Computed values

We ran rev-vdW-DF2 on Sb2TeSe2 (space group R3m) and found that its atomic volume is 28.8 Å³/atom. When Sb2TeSe2 (R3m) is measured, the volume is 28.79 Å³/atom (diffraction).